DFT results

With DFT (LDA), we obtain for rutile TiO2 (P42/mnm) a lowest optical phonon at the zone centre (negative if imaginary) of 95.85 cm⁻¹.
Calculations on In2GeHfO7 (Cm) (+1.5% biaxial strain in the (001) plane) with DFT-PBEsol yield a longest distance from Ge to its first shell of neighbours of 1.796 Å and a strain normal to the (001) plane of -1.552 %.
Calculations on CaF2-type nickel disilicide (+3% (110) biaxial strain) with DFT-PBE yield a density of states within about 0.2 eV of the Fermi level of 0.317 states/eV per atom and a mean Fermi velocity of 6.358 10⁵ m/s.
Calculations on tetragonal calcium titanate (I4/mcm) (+1% (001) biaxial strain) with rigid-ion Morse (force field) yield a volume of 11.4 Å³ per atom. As measured, unstrained CaTiO3 (I4/mcm) has a volume of 11.76 Å³/atom (298 K, diffraction).
With DFT (LDA), we obtain for InAs (C2/m) (on the lattice of InSb) a density of states within about 0.2 eV of the Fermi level of 0.688 states/eV per atom and a mean Fermi velocity of 7.886 10⁵ m/s.
Calculations on NbHfO₄ (Pmn2₁) with PET-OMat-S (machine-learned potential) yield a shear modulus (Hill average) of 85.33 GPa, a Young's modulus (Hill average) of 225.3 GPa, a Poisson's ratio (Hill average) of 0.320, a longitudinal speed of sound in a polycrystal of 6.606 km/s, a transverse speed of sound in a polycrystal of 3.399 km/s and an elastic Debye temperature of 487.4 K.
With DFT (r2SCAN), we obtain for HfMoN2 (P-3m1) (P-3m1 order with 25% unlike pairs) a density of 11.52 g/cm³ and a mean distance to the nearest neighbour of 2.229 Å.
Calculations on GaCsBrF₂ (Imm2) with PBEsol+D3(BJ) yield a mean electron effective mass of 0.89 electron masses.